## Ti5Pt3Si8 (titanium platinum silicide) (Pm)
PET-OMAD-S (machine-learned potential) results
remark: without LO-TO splitting
top zone-centre optical mode: 459 cm-1

## Ca2TiMnO6 (calcium titanium manganese oxide) (P4/mmm)
DFT-PBEsol results
remark: not the ground state
maximum spin magnetic moment on a single atom: 2.251 Bohr magnetons

## gamma-iron
DFT-r2SCAN results
mass per unit volume: 7.644 g cm⁻³
⟨dNN⟩: 2.579 Å
cell length a: 3.647 Å
average distance from the Fe site to its 12 nearest neighbors: 2.579 Å
expt.: density = 7.65 g/cm³ (γ, fcc, high-temperature phase), a = 3.65 Å (γ, fcc, high-temperature phase)

## FeIr2Ni4Ge (P4/mmm)
DFT-PBE results
total magnetic moment per atom: 0.70 Bohr magnetons per atom

## L11 PtPd, (0001) plane strained biaxially by -3%
DFT-PBEsol results
cell length a: 2.664 Å
unit cell dimension c: 13.97 Å
mass per unit volume: 17.49 g cm⁻³
⟨dNN⟩: 2.664 Å
shortest Pt–neighbor distance in the first coordination shell: 2.664 Å
maximum first-shell Pt–neighbour separation r_max: 2.791 Å

## Nd2Ni3Ge2 (neodymium nickel germanide) (Pmma)
DFT-PBE results
remark: 4f levels left out
theoretical gap between occupied and unoccupied bands at the sampled k-points (may overestimate the band gap, reported as 0 below 0.1 eV): 0.00 eV

## Ba2SrZr3O9 (barium strontium zirconium oxide) (Cmmm)
TPSS results
remark: doubtful
mh* (harmonic average over directions): 1.228 m0

## La3ScO6 (lanthanum scandium oxide) (R3)
B3LYP results
theoretical Eg^dir: 5.576 eV

## Hf-Au-Ga compound Hf2Au3Ga3 (Amm2), uniaxially strained by -2.4% along [001]
MACE-MPA-0 (machine-learned potential) results
mean atomic volume: 17.5 Å³/atom

## Au-Zn compound AuZn (P63/mmc)
rSCAN results
electronic density of states near the Fermi level (within about 0.2 eV): 0.240 states/eV per atom

## InTeI (P21/c)
PBE+D3(BJ) results
mean atomic volume: 35.0 Å³/atom
expt.: volume = 38.96 Å³/atom (diffraction)

## TiTa2Si6 (titanium tantalum silicide) (C222)
rSCAN results
electronic density of states near the Fermi level (within about 0.2 eV): 0.229 states/eV per atom

## Cu-Mg compound Cu3Mg (P-3m1), pressure: 2 GPa
DFT (LDA) results
mean atomic volume: 12.3 Å³/atom

## platinum digermanide (Pnnm), ε_biax = +2% in the (001) plane, all other strains zero
DFT-PBEsol results
electronic density of states near the Fermi level (within about 0.2 eV): 0.378 states/eV per atom
E(ε) − E(0): 13.79 meV per atom
average in-plane stress (tensile positive): 6.632 GPa

## KLaSi4 (potassium lanthanum silicide) (Pmmm), (100) plane strained biaxially by +3%
DFT-r2SCAN results
theoretical band gap: 0.00 eV

## niobium diselenide (I41/amd)
DFT-PBEsol results
theoretical band gap: 0.00 eV
expt.: NbSe2 (P63/mmc): band gap = 0 eV (a metal, no gap)